LiBC (lithium borocarbide) [P6_3/mmc], under an applied pressure of 3 GPa; DFT-PBEsol; dilatation ΔV/V: -2.252 %
B1 lanthanum monotelluride; DFT-PBEsol; average volume per atom: 32.6 Å³ per atom [experiment: volume = 33.11 Å³/atom (diffraction)]